Relaxed structures from a DFT study of interstitial Ti in InSe (R3m)

They can include metastable forms and reference structures, such as a clean host or a free molecule. Learned potentials proposed many of the starting structures, and made any amorphous part.

A periodic cell (24 In, 24 Se and 1 Ti atoms, atomic moments summing to 1.6 μB), relaxed in r2SCAN+rVV10 with forces of up to 0.12 eV/Å left:
49
Lattice="-8.0384 2.3205 -8.4174 -2.0096 -8.1217 -8.4174 -10.048 1.1602 8.4174" pbc="T T T"
In -10.079 -5.823 -14.116
Se -10.074 -3.5 -12.856
Se -11.982 -2.533 -10.043
Se -6.047 -5.77 -9.758
Se -10.071 -5.829 -9.715
Se -8.153 -2.263 -9.736
In -12.102 -4.652 -8.482
In -8.075 -4.592 -8.513
In -6.122 -1.157 -8.497
In -10.243 -1.041 -8.482
In -16.024 -4.659 -8.402
In -13.167 -0.769 -8.02
In -8.07 -4.675 -5.734
In -4.022 -4.694 -5.745
In -12.076 -4.584 -5.682
In -10.027 -1.199 -5.678
In -6.1 -1.164 -5.71
In -12.097 2.191 -5.72
In -16.134 -4.654 -5.614
In -14.263 -1.265 -5.52
Se -14.068 -5.79 -4.387
Se -10.072 -5.797 -4.427
Se -6.041 -5.781 -4.423
Se -4.079 -2.37 -4.425
Se -12.043 -2.323 -4.363
Se -6.09 1.117 -4.388
Se -10.072 1.154 -4.412
Se -7.893 -2.479 -4.266
Se -14.081 1.175 -4.347
Se -16.278 -2.418 -4.222
Ti -6.038 -3.56 -2.569
Se -6.048 -1.077 -1.394
Se -1.95 -1.077 -1.41
Se -11.989 -4.607 -1.325
Se -14.117 -1.153 -1.308
Se -10.076 -1.142 -1.314
Se -12.081 2.256 -1.302
Se -16.038 2.351 -1.296
Se -7.843 -4.577 -1.075
In -12.03 -6.931 -0.062
In -14.056 -3.494 -0.104
In -3.961 0.014 -0.102
In -9.982 -3.438 -0.035
In -12.106 -0.042 -0.012
In -8.061 -0.025 -0.03
In -10.065 -3.499 2.747
In -12.031 0.014 2.788
In -8.028 -0.013 2.76
Se -10.044 -1.172 4.035

A periodic cell (24 In, 24 Se and 1 Ti atoms, charge +4), relaxed in HSE06:
49
Lattice="-8.0384 2.3205 -8.4174 -2.0096 -8.1217 -8.4174 -10.048 1.1602 8.4174" pbc="T T T"
In -10.036 -5.781 -14.076
Se -10.057 -3.46 -12.831
Se -6.035 -5.851 -9.767
Se -8.065 -2.323 -9.771
Se -10.058 -5.814 -9.74
Se -12.165 -2.255 -9.611
In -8.029 -4.65 -8.55
In -16.034 -4.687 -8.457
In -12.084 -4.709 -8.451
In -9.987 -1.133 -8.461
In -14.061 -1.162 -8.058
In -8.098 -4.655 -5.759
In -3.967 -4.649 -5.751
In -6.017 -1.068 -5.812
In -16.068 -4.637 -5.651
In -12.069 2.178 -5.678
In -12.069 -4.639 -5.64
In -10.111 -1.143 -5.626
In -14.074 -1.153 -5.289
Se -14.073 -5.806 -4.376
Se -10.037 -5.798 -4.422
Se -6.03 -5.709 -4.373
Se -7.917 -2.342 -4.437
Se -4.135 -2.347 -4.421
Se -10.033 1.173 -4.374
Se -6.028 1.154 -4.424
Se -16.146 -2.365 -4.316
Se -11.991 -2.372 -4.286
Se -14.07 1.256 -4.277
Ti -6.005 -3.547 -2.914
Se -12.027 -4.643 -1.308
Se -6.041 -1.324 -1.264
Se -14.073 -1.173 -1.349
Se -10.074 -1.151 -1.319
Se -1.964 -1.163 -1.305
Se -12.052 2.282 -1.314
Se -16.051 2.387 -1.344
Se -7.897 -4.567 -1.209
In -16.083 0.033 -0.173
In -14.079 -3.494 -0.13
In -12.103 -0.033 -0.05
In -8.101 -0.004 -0.052
In -3.965 -0.015 -0.092
In -12.02 -6.945 -0.042
In -10.067 -3.434 -0.045
In -10.037 -3.477 2.763
In -11.987 0.035 2.769
In -8.029 -0.006 2.764
Se -10.035 -1.167 4.028

A periodic cell (24 In, 24 Se and 1 Ti atoms, charge +4), relaxed in DD-RSH-CAM:
49
Lattice="-8.0384 2.3205 -8.4174 -2.0096 -8.1217 -8.4174 -10.048 1.1602 8.4174" pbc="T T T"
In -10.034 -5.786 -14.07
Se -10.058 -3.463 -12.83
Se -6.043 -5.854 -9.787
Se -10.065 -5.814 -9.755
Se -8.074 -2.321 -9.786
Se -12.177 -2.255 -9.606
In -8.035 -4.65 -8.569
In -16.039 -4.689 -8.463
In -12.088 -4.713 -8.457
In -9.993 -1.13 -8.47
In -14.066 -1.158 -8.032
In -8.1 -4.658 -5.763
In -3.957 -4.653 -5.769
In -6.019 -1.072 -5.807
In -12.067 2.184 -5.666
In -16.066 -4.637 -5.638
In -12.069 -4.638 -5.627
In -10.11 -1.14 -5.616
In -14.07 -1.153 -5.246
Se -14.071 -5.807 -4.364
Se -10.032 -5.799 -4.415
Se -6.024 -5.691 -4.377
Se -7.918 -2.351 -4.428
Se -4.12 -2.351 -4.427
Se -6.026 1.149 -4.414
Se -10.032 1.175 -4.363
Se -16.151 -2.369 -4.293
Se -11.98 -2.375 -4.265
Se -14.064 1.266 -4.256
Ti -6.003 -3.544 -2.904
Se -14.074 -1.169 -1.365
Se -16.054 2.384 -1.354
Se -12.021 -4.645 -1.332
Se -6.044 -1.329 -1.26
Se -10.077 -1.151 -1.33
Se -1.966 -1.161 -1.317
Se -12.056 2.286 -1.326
Se -7.89 -4.564 -1.207
In -14.078 -3.5 -0.163
In -16.089 0.029 -0.189
In -12.021 -6.942 -0.053
In -10.07 -3.434 -0.055
In -12.103 -0.029 -0.061
In -8.106 -0.002 -0.06
In -3.965 -0.013 -0.101
In -10.031 -3.478 2.773
In -11.985 0.034 2.777
In -8.026 -0.008 2.775
Se -10.032 -1.167 4.038

A periodic cell (24 In, 24 Se and 1 Ti atoms, charge -4), relaxed in DD-RSH-CAM:
49
Lattice="-8.0384 2.3205 -8.4174 -2.0096 -8.1217 -8.4174 -10.048 1.1602 8.4174" pbc="T T T"
In -9.946 -5.711 -14.086
Se -10.096 -3.441 -12.824
Se -11.75 -2.014 -9.953
Se -9.956 -5.798 -9.862
Se -13.907 -5.597 -9.898
Se -5.958 -5.802 -9.676
Se -7.944 -2.426 -9.483
In -15.919 -4.48 -8.521
In -11.853 -4.473 -8.496
In -8.045 -4.803 -8.378
In -9.947 -1.305 -8.221
In -14.153 -1.097 -5.81
In -15.573 -4.819 -5.727
In -4.026 -4.68 -5.743
In -6.039 -1.015 -5.747
In -12.549 -4.669 -5.61
In -8.175 -4.695 -5.603
In -10.155 -1.165 -5.487
Se -16.067 -2.408 -4.632
Se -6.082 -5.855 -4.466
Se -8.033 -2.272 -4.484
Se -14.415 1.191 -4.527
Se -10.077 1.263 -4.51
Se -5.886 1.267 -4.527
Se -10.269 -5.653 -4.435
Se -12.226 -2.198 -4.391
Se -4.646 -2.635 -4.25
Ti -2.443 -2.068 -3.231
Se -12.073 -4.554 -1.458
Se -7.805 -4.563 -1.541
Se -5.904 -1.075 -1.482
Se -14.03 -1.084 -1.403
Se -15.947 2.44 -1.347
Se -9.964 -1.203 -1.238
Se -1.879 -1.17 -0.876
In -5.862 -3.385 -0.234
In -11.959 0.232 -0.165
In -13.981 -3.37 -0.117
In -15.955 0.108 -0.102
In -11.777 -6.716 -0.017
In -9.899 -3.635 0.003
In -7.897 0.038 0.015
In -4.084 0.024 0.027
In -11.589 -0.512 2.504
In -4.264 -0.046 2.798
In -8.679 0.066 2.796
In -10.094 -3.141 2.902
Se -12.362 1.363 4.458
Se -10.149 -1.408 5.128

A periodic cell (24 In, 24 Se and 1 Ti atoms, charge -4, net moment 2 μB), relaxed in DD-RSH-CAM:
49
Lattice="-8.0384 2.3205 -8.4174 -2.0096 -8.1217 -8.4174 -10.048 1.1602 8.4174" pbc="T T T"
In -9.939 -5.738 -13.983
Se -10.175 -3.388 -12.829
Se -9.932 -5.787 -9.973
Se -13.899 -5.51 -9.954
Se -11.824 -2.099 -9.84
Se -5.93 -5.805 -9.739
Se -8.005 -2.379 -9.477
In -8.048 -4.803 -8.468
In -11.789 -4.554 -8.488
In -15.858 -4.65 -8.381
In -19.841 -4.478 -8.34
In -9.998 -1.283 -8.168
In -8.275 -4.724 -5.693
In -4.143 -4.622 -5.749
In -14.178 -1.092 -5.665
In -6.001 -1.077 -5.714
In -15.489 -4.857 -5.607
In -12.554 -4.533 -5.636
In -10.163 -1.141 -5.434
Se -16.131 -2.449 -4.635
Se -14.377 1.271 -4.588
Se -6.185 -5.856 -4.526
Se -8.057 -2.333 -4.519
Se -5.89 1.204 -4.474
Se -10.088 1.299 -4.475
Se -10.359 -5.618 -4.427
Se -12.205 -2.15 -4.276
Se -4.639 -2.647 -4.191
Se -17.675 0.774 -3.542
Ti -2.22 -2.365 -3.292
Se -5.886 -1.17 -1.472
Se -14.118 -1.126 -1.521
Se -9.903 -1.06 -1.358
Se -15.941 2.432 -1.259
Se -7.936 -4.599 -1.199
Se -11.941 -4.531 -1.234
Se -1.82 -1.193 -0.91
In -12.04 0.256 -0.363
In -5.859 -3.393 -0.076
In -14.006 -3.341 -0.108
In -4.042 0.004 -0.055
In -15.955 0.059 -0.085
In -9.909 -3.281 0.048
In -7.809 0.11 0.032
In -11.697 -0.427 2.267
In -4.241 -0.046 2.719
In -8.855 0.159 2.773
In -10.276 -3.073 2.85
Se -12.261 1.3 4.268

A periodic cell (24 In, 24 Se and 1 Ti atoms, charge -3, net moment 1 μB), relaxed in DD-RSH-CAM:
49
Lattice="-8.0384 2.3205 -8.4174 -2.0096 -8.1217 -8.4174 -10.048 1.1602 8.4174" pbc="T T T"
In -10.116 -5.853 -14.191
Se -9.934 -3.49 -13.054
Se -11.793 -2.548 -10.667
Se -8.188 -2.267 -9.72
Se -10.232 -5.667 -9.563
Se -6.135 -5.735 -9.595
In -10.592 -1.183 -8.681
In -6.182 -1.173 -8.508
In -16.03 -4.602 -8.429
In -8.201 -4.513 -8.401
In -12.349 -4.223 -8.395
In -13.542 -1.569 -8.049
In -9.786 -1.194 -5.832
In -3.987 -4.66 -5.715
In -17.913 -1.18 -5.74
In -6.385 -1.153 -5.743
In -12.098 2.152 -5.729
In -11.882 -4.82 -5.622
In -8.092 -4.651 -5.594
In -16.078 -4.629 -5.625
In -14.025 -1.259 -5.361
Se -5.997 -5.875 -4.555
Se -4.166 -2.286 -4.559
Se -6.113 1.149 -4.489
Se -11.808 -2.402 -4.392
Se -10.072 1.186 -4.432
Se -14.118 -5.784 -4.303
Se -16.171 -2.409 -4.205
Se -14.032 1.186 -4.24
Se -9.864 -5.938 -4.139
Se -7.724 -2.591 -4.008
Ti -5.711 -3.314 -2.42
Se -2.079 -1.083 -1.463
Se -6.135 -0.899 -1.446
Se -12.018 -4.608 -1.281
Se -7.93 -4.608 -1.256
Se -16.075 2.335 -1.278
Se -12.1 2.294 -1.279
Se -14.094 -1.139 -1.245
Se -10.074 -1.07 -1.221
In -14.077 -3.482 -0.072
In -9.93 -3.434 -0.098
In -4.085 -0.055 -0.112
In -0.082 -0.046 -0.131
In -12.107 0.048 0.046
In -8.065 0.127 0.021
In -7.945 0.012 2.828
In -12.042 0.063 2.853
Se -10.015 -1.19 3.986

A periodic cell (24 In, 24 Se and 1 Ti atoms, net moment 4 μB), relaxed in DD-RSH-CAM:
49
Lattice="-8.0384 2.3205 -8.4174 -2.0096 -8.1217 -8.4174 -10.048 1.1602 8.4174" pbc="T T T"
In -10.08 -5.872 -13.796
Se -10.026 -3.451 -12.696
Se -10.044 -5.841 -9.699
Se -6.033 -5.833 -9.678
Se -8.038 -2.401 -9.675
Se -12.01 -2.323 -9.717
In -12.092 -4.664 -8.514
In -16.204 -4.605 -8.456
In -14.032 -1.191 -8.464
In -6.046 -1.194 -8.454
In -8.054 -4.708 -8.405
In -4.027 -4.685 -8.428
In -10.005 -1.218 -8.396
In -19.656 -4.505 -8.129
In -12.072 -4.657 -5.73
In -18.074 -1.284 -5.655
In -14.046 -1.21 -5.665
In -16.059 -4.68 -5.637
In -7.971 -4.657 -5.596
In -3.98 -4.689 -5.624
In -10.052 -1.204 -5.597
In -6.009 -1.147 -5.64
In -12.036 2.264 -5.613
Se -10.074 -5.875 -4.448
Se -5.989 -5.846 -4.356
Se -12.065 -2.4 -4.385
Se -16.048 -2.347 -4.381
Se -8 -2.342 -4.366
Se -3.994 -2.344 -4.416
Se -14.072 1.11 -4.402
Se -13.9 -5.945 -4.345
Se -5.949 1.096 -4.274
Se -10.147 1.049 -4.235
Se -15.934 2.122 -1.522
Se -7.991 -4.625 -1.353
Se -12.067 -4.537 -1.367
Se -14.091 -1.216 -1.267
Se -10.036 -1.202 -1.298
Se -5.956 -1.189 -1.295
Se -12.115 2.323 -1.28
Se -1.84 -1.132 -1.013
In -8.009 -0.066 -0.094
In -12.061 -0.017 -0.091
In -10.002 -3.547 -0.048
In -3.976 -0.012 0.012
In -12.048 -0.062 2.696
In -8.003 -0.083 2.691
Se -10.027 -1.149 4.01
Ti -9.979 1.129 5.8

A periodic cell (24 In, 24 Se and 1 Ti atoms, net moment 2 μB), relaxed in DD-RSH-CAM with forces of up to 0.13 eV/Å left:
49
Lattice="-8.0384 2.3205 -8.4174 -2.0096 -8.1217 -8.4174 -10.048 1.1602 8.4174" pbc="T T T"
In -10.299 -6.021 -13.886
Se -10.05 -3.521 -12.749
Se -10.013 -5.826 -9.725
Se -6.024 -5.819 -9.714
Se -8.022 -2.366 -9.703
Se -12.004 -2.326 -9.724
In -12.041 -4.664 -8.521
In -15.928 -4.621 -8.461
In -8.024 -4.675 -8.436
In -4.021 -4.695 -8.435
In -13.983 -1.157 -8.442
In -9.997 -1.176 -8.439
In -6.044 -1.194 -8.432
In -18.991 -4.08 -7.713
In -12.118 -4.694 -5.728
In -16.209 -4.65 -5.678
In -18.115 -1.423 -5.739
In -7.99 -4.66 -5.623
In -3.987 -4.714 -5.629
In -14.061 -1.211 -5.644
In -10.108 -1.241 -5.635
In -6.024 -1.181 -5.626
Se -10.094 -5.883 -4.46
Se -13.99 -5.939 -4.365
Se -6.021 -5.862 -4.381
Se -16.071 -2.367 -4.393
Se -12.096 -2.441 -4.383
Se -8.047 -2.355 -4.379
Se -4.012 -2.379 -4.409
Se -14.13 1.113 -4.402
Se -5.997 1.082 -4.311
Se -10.328 0.977 -4.224
Se -10.02 -1.14 -1.379
Se -12.01 2.259 -1.372
Se -7.932 -4.635 -1.317
Se -14.079 -1.204 -1.277
Se -5.968 -1.18 -1.305
Se -12.008 -4.668 -1.23
Se -16.041 2.308 -1.236
Se -1.846 -1.118 -1.055
In -9.921 -3.422 -0.09
In -12.04 -0.041 -0.082
In -8.007 -0.039 -0.095
In -3.96 -0.007 -0.042
In -12.058 -0.097 2.721
In -8.075 -0.113 2.694
In -4.082 -0.061 2.756
Se -10.049 -1.152 4.064
Ti -10.045 1.097 5.763

A periodic cell (24 In, 24 Se and 1 Ti atoms, charge -1, net moment 3 μB), relaxed in DD-RSH-CAM:
49
Lattice="-8.0384 2.3205 -8.4174 -2.0096 -8.1217 -8.4174 -10.048 1.1602 8.4174" pbc="T T T"
In -10.075 -5.842 -14.126
Se -10.054 -3.511 -12.893
Se -11.88 -2.612 -10.146
Se -10.085 -5.834 -9.676
Se -6.071 -5.733 -9.72
Se -8.174 -2.243 -9.71
In -12.114 -4.615 -8.512
In -8.109 -4.556 -8.496
In -6.144 -1.163 -8.494
In -10.349 -1.021 -8.512
In -16.062 -4.643 -8.414
In -13.277 -0.86 -8.075
In -8.062 -4.658 -5.705
In -4.021 -4.699 -5.728
In -12.074 -4.558 -5.696
In -9.937 -1.218 -5.688
In -6.106 -1.181 -5.705
In -12.076 2.194 -5.716
In -16.138 -4.647 -5.617
In -14.218 -1.248 -5.466
Se -10.086 -5.794 -4.452
Se -6.039 -5.81 -4.452
Se -14.062 -5.774 -4.413
Se -4.064 -2.371 -4.446
Se -6.086 1.107 -4.406
Se -10.06 1.159 -4.42
Se -12.004 -2.325 -4.349
Se -14.064 1.203 -4.322
Se -7.813 -2.506 -4.224
Se -16.262 -2.418 -4.216
Ti -5.935 -3.509 -2.512
Se -6.047 -0.995 -1.396
Se -1.977 -1.038 -1.43
Se -12.019 -4.601 -1.305
Se -14.114 -1.145 -1.276
Se -10.079 -1.146 -1.276
Se -16.059 2.327 -1.289
Se -12.104 2.252 -1.265
Se -7.949 -4.645 -1.146
In -12.052 -6.942 -0.083
In -14.067 -3.486 -0.093
In -9.972 -3.469 -0.05
In -3.983 0.032 -0.111
In -12.104 -0.038 0.01
In -8.054 -0.027 -0.021
In -10.036 -3.511 2.738
In -12.027 0.01 2.815
In -8.014 -0.022 2.775
Se -10.032 -1.187 4.024

A periodic cell (24 In, 24 Se and 1 Ti atoms, charge +1, atomic moments summing to 2.2 μB), relaxed in r2SCAN+rVV10 with forces of up to 0.11 eV/Å left:
49
Lattice="-8.0384 2.3205 -8.4174 -2.0096 -8.1217 -8.4174 -10.048 1.1602 8.4174" pbc="T T T"
In -10.044 -5.81 -14.083
Se -10.075 -3.485 -12.814
Se -6.049 -5.924 -9.756
Se -10.078 -5.814 -9.752
Se -8.09 -2.349 -9.766
Se -12.17 -2.226 -9.658
In -12.085 -4.659 -8.469
In -8.027 -4.687 -8.527
In -10.042 -1.084 -8.487
In -16.054 -4.673 -8.442
In -14.028 -1.089 -8.064
In -4.019 -4.705 -5.756
In -6.029 -1.1 -5.806
In -8.029 -4.717 -5.749
In -12.037 -4.627 -5.673
In -10.107 -1.096 -5.684
In -16.079 -4.648 -5.649
In -14.072 -1.155 -5.312
Se -7.956 -2.375 -4.486
Se -4.072 -2.346 -4.486
Se -14.044 -5.79 -4.39
Se -10.028 -5.792 -4.404
Se -6.026 1.129 -4.399
Se -6.015 -5.654 -4.285
Se -16.156 -2.384 -4.286
Se -11.965 -2.36 -4.306
Se -10.01 1.144 -4.346
Se -14.027 1.256 -4.309
Ti -6.081 -3.405 -2.826
Se -14.088 -1.196 -1.352
Se -1.904 -1.157 -1.426
Se -16.047 2.368 -1.354
Se -12.014 -4.652 -1.329
Se -10.087 -1.161 -1.32
Se -6.068 -1.249 -1.275
Se -12.063 2.296 -1.321
Se -7.935 -4.566 -1.159
In -16.111 0.011 -0.162
In -14.098 -3.549 -0.122
In -12.028 -6.958 -0.043
In -10.075 -3.444 -0.008
In -3.929 -0.147 -0.04
In -12.11 -0.032 -0.045
In -8.104 -0.002 -0.033
In -10.052 -3.491 2.782
In -11.999 0.028 2.756
In -8.012 -0.004 2.765
In -3.952 0.015 2.762
Se -10.031 -1.163 4.041

A periodic cell (24 In, 24 Se and 1 Ti atoms, charge +1, atomic moments summing to 2.2 μB), relaxed in r2SCAN+rVV10 with forces of up to 0.15 eV/Å left:
49
Lattice="-8.0384 2.3205 -8.4174 -2.0096 -8.1217 -8.4174 -10.048 1.1602 8.4174" pbc="T T T"
In -10.046 -5.808 -14.084
Se -10.089 -3.479 -12.82
Se -6.052 -5.921 -9.753
Se -10.088 -5.814 -9.759
Se -8.094 -2.336 -9.773
Se -12.162 -2.235 -9.652
In -12.082 -4.659 -8.46
In -8.039 -4.676 -8.54
In -10.047 -1.075 -8.479
In -16.046 -4.664 -8.435
In -13.982 -1.067 -8.039
In -8.041 -4.706 -5.763
In -4.017 -4.7 -5.778
In -6.041 -1.114 -5.806
In -12.042 -4.632 -5.663
In -10.101 -1.102 -5.682
In -16.086 -4.652 -5.643
In -14.085 -1.166 -5.287
Se -7.957 -2.385 -4.472
Se -4.074 -2.351 -4.488
Se -14.052 -5.793 -4.382
Se -10.024 -5.789 -4.403
Se -6.035 1.115 -4.402
Se -10.02 1.15 -4.355
Se -6.021 -5.666 -4.326
Se -16.176 -2.393 -4.27
Se -11.962 -2.361 -4.303
Se -14.036 1.259 -4.309
Ti -6.051 -3.432 -2.839
Se -14.091 -1.191 -1.354
Se -1.91 -1.153 -1.428
Se -11.995 -4.653 -1.335
Se -10.086 -1.158 -1.315
Se -6.058 -1.246 -1.268
Se -12.059 2.3 -1.315
Se -16.042 2.378 -1.347
Se -7.905 -4.559 -1.142
In -16.116 0.015 -0.164
In -14.086 -3.549 -0.143
In -12.029 -6.957 -0.044
In -10.057 -3.445 -0.009
In -3.928 -0.146 -0.04
In -12.112 -0.029 -0.045
In -8.095 0.001 -0.038
In -10.057 -3.494 2.783
In -12.001 0.029 2.757
In -8.02 0.001 2.763
In -3.968 -0.007 2.752
Se -10.034 -1.164 4.042

A periodic cell (24 In and 24 Se atoms), relaxed in DD-RSH-CAM with forces of up to 0.12 eV/Å left:
48
Lattice="-8.0384 2.3205 -8.4174 -2.0096 -8.1217 -8.4174 -10.048 1.1602 8.4174" pbc="T T T"
In -10.038 -5.768 -14.072
Se -10.04 -3.451 -12.813
Se -10.06 -5.778 -9.707
Se -6.042 -5.78 -9.705
Se -12.078 -2.294 -9.689
Se -8.048 -2.305 -9.702
In -10.056 -1.14 -8.452
In -16.085 -4.619 -8.444
In -12.072 -4.619 -8.444
In -8.053 -4.625 -8.446
In -4.009 -4.612 -5.655
In -10.042 -1.127 -5.653
In -6.019 -1.135 -5.652
In -16.067 -4.613 -5.643
In -12.052 -4.601 -5.644
In -8.031 -4.603 -5.643
In -14.063 -1.121 -5.633
Se -14.053 -5.774 -4.39
Se -10.041 -5.766 -4.389
Se -6.016 -5.773 -4.396
Se -16.074 -2.294 -4.382
Se -12.042 -2.286 -4.374
Se -8.028 -2.285 -4.391
Se -4.007 -2.296 -4.394
Se -14.056 1.199 -4.38
Se -10.031 1.193 -4.39
Se -6.023 1.186 -4.396
Se -12.065 -4.623 -1.288
Se -8.045 -4.616 -1.276
Se -14.077 -1.138 -1.291
Se -10.053 -1.136 -1.281
Se -6.045 -1.138 -1.274
Se -2.028 -1.129 -1.29
Se -16.08 2.343 -1.287
Se -12.068 2.341 -1.285
In -12.069 -6.945 -0.038
In -14.078 -3.461 -0.039
In -10.06 -3.461 -0.03
In -6.045 -3.454 -0.004
In -16.087 0.021 -0.035
In -12.068 0.02 -0.032
In -8.051 0.029 -0.021
In -4.038 0.023 -0.026
In -10.041 -3.451 2.769
In -12.05 0.029 2.77
In -8.033 0.032 2.78
In -4.008 0.027 2.773
Se -10.042 -1.135 4.03
